Crystal, Space group, Case, Method, Remark, Result, experiment
Mg2OsH6, Fm-3m, -, DFT (PBEsol), -, calculated min. direct gap 3.238 eV, -
Au5Sr, "P6/mmm, No. 191", +1.5% uniaxial strain parallel to [0001], DFT (PBE), -, N(E) within ~0.2 eV of EF 0.320 states/eV per atom; strain energy Es 1.643 meV per atom; uniaxial normal stress (compression negative) 1.708 GPa, -
NbHfN2, "P4/mmm, No. 123", -1% uniaxial strain parallel to [100], PET-OMat-S (machine-learned potential), -, strain energy Es 0.795 meV per atom; uniaxial normal stress (compression negative) -2.346 GPa, -
Nb5N6, "P63/mcm, No. 193", -, DFT (PBE), -, lattice parameter a 5.225 Å; unit cell dimension c 10.40 Å; calculated density 7.407 g cm⁻³; mean nearest-neighbour (NN) spacing 2.156 Å; minimum first-shell distance around Nb 2.145 Å; maximum distance from Nb to its first-shell neighbors 2.199 Å, "a = 5.193, c = 10.38 Å (diffraction)"
Ti, P6/mmm, -1.6% biaxial strain in the (11-20) plane, DFT-LDA, -, lowest zone-center optical phonon frequency (negative if imaginary) 144.4 cm-1, -
GeSi2N4, "Pm, No. 6", -2% biaxial strain parallel to (001), DFT (PBE), doubtful, hole effective mass (harmonic mean over directions) 6.602 m_e; strain energy Es 12.86 meV per atom, -
Hg4SeTe3, P-43m, -2.4% uniaxial strain along [111], DFT (PBE), doubtful, maximum distance from Se to its first-shell neighbors 2.770 Å, -
SnSiO4, P2, +2% uniaxial strain along [010], mBJ, -, calculated min. direct gap 4.346 eV, -
NbCrPbSrO6, "F-43m, No. 216", -0.75% biaxial strain parallel to (001), DFT (PBE), -, magnetization M 0.3 μB/atom, -
Ru3RhN, Pm-3m, -, DFT (PBE), -, mean atomic volume 13 Å³ per atom, -
wurtzite AlP, P63mc, +1% uniaxial strain along [11-20], GFN1-xTB (tight binding), -, mean atomic volume 22 Å³ per atom, -
BiTl3Se3, "R3m, No. 160", -, SevenNet-l3i5 (machine-learned potential), -, lowest zone-center optical phonon frequency (negative if imaginary) 24.89 cm-1, -
NbAlPbLaO6, "F-43m, No. 216", "-4.5% biaxial strain in (001), no Poisson relaxation", DFT (PBE), -, N(E) within ~0.2 eV of EF 0.467 states/eV per atom; strain energy Es 72.33 meV per atom; average of the two in-plane principal stresses (tension taken as positive) -23.78 GPa, -
Al2GaN3, "P-3m1, No. 164", -, HSE06@PBE, -, calculated bandgap 3.3 eV, "Al2GaN3 (alloy, P63mc): band gap = 4.87 eV (film, optical transmittance and reflectance)"
CoFeK2Se4, "C2, No. 5", -1.2% biaxial strain parallel to (001), DFT (PBEsol), -, N(E) within ~0.2 eV of EF 0.482 states/eV per atom; electron spin polarization in an energy window around EF 86.20 %; maximum site-projected spin moment 2.700 μ_B, -
ordered NbS0.5Se1.5, "P3m1, No. 156", -, DFT-LDA, -, N(E) within ~0.2 eV of EF 0.922 states/eV per atom, -
Ti2IrCo2Al, Amm2, -, DFT-LDA, -, N(E) within ~0.2 eV of EF 0.751 states/eV per atom, -
indium (In), "I-43d, No. 220", -3% biaxial strain parallel to (001), DFT (PBEsol), -, N(E) within ~0.2 eV of EF 0.487 states/eV per atom; average of the two in-plane principal stresses (tension taken as positive) -0.843 GPa, -
ordered Mg0.5Cd0.5CoO2, "Pm, No. 6", -, MACE-MPA-0 (machine-learned potential), without LO-TO splitting, highest optical phonon frequency at Γ 524 cm-1, -
NiCo3Si8, Cmmm, +0.8% biaxial strain in the (010) plane, DFT (PBE), -, maximum distance from Co to its first-shell neighbors 2.333 Å; ε⊥ (normal to the (010) plane) -0.956 %, -
GaAlP2, P-4m2, at 4.5 GPa, DFT (PBEsol), -, mean atomic volume 19 Å³ per atom, -
ordered Na0.5Li0.5PF6, "R-3m, No. 166", -, DFT (PBE), -, heat of formation -2.7 eV per atom, -
ordered Hf0.75Zr0.25O2, "Amm2, No. 38", constrained to the Hf3TiO8 lattice, r2SCAN meta-GGA, doubtful, hole effective mass (harmonic mean over directions) 1.221 m_e, -
MgGeNP, "P3m1, No. 156", "uniaxial ε_[11-20] = +2%, ε⊥ = 0", HSE06@PBE, -, calculated bandgap 2.0 eV, -
V2WRe, Fm-3m, -, PET-OMat-S (machine-learned potential), -, isotropic aggregate VP 5.356 km/s; transverse sound velocity vt of the polycrystalline aggregate 2.696 km/s; Debye characteristic temperature from elastic data 370.7 K, -
high quartz (silica), -, +1.5% uniaxial strain parallel to [1-100], DFT (PBE), doubtful, hole effective mass (harmonic mean over directions) 2.530 m_e, -
GaIn5Se6, -, two-dimensional (2D) nanosheet, GLLB-SC, doubtful, hole effective mass (harmonic mean over directions) 4.348 m_e, -
Sb2SSeI2, "P21/m, No. 11", -, PET-MAD-S 1.6+D3(BJ) (machine-learned potential), -, K0 20 GPa, -
ordered Ga0.5Al0.5N, "Pm, No. 6", -1.2% biaxial strain parallel to (010), DFT (PBEsol), -, mean atomic volume 11 Å³ per atom, -
wurtzite cadmium sulfide, -, -, HSE06@PBE, -, calculated min. direct gap 2.112 eV, band gap = 2.4 eV (295 K)
Nb3SnS8, R3m, -, PBE+D3(BJ), -, mean atomic volume 20 Å³ per atom, -
SnK2Te3, "Cmce, No. 64", -0.75% biaxial strain parallel to (010), DFT (PBE), -, mean atomic volume 37 Å³ per atom, "unstrained SnK2Te3 (Cmce): volume = 36.01 Å³/atom (170 K, diffraction)"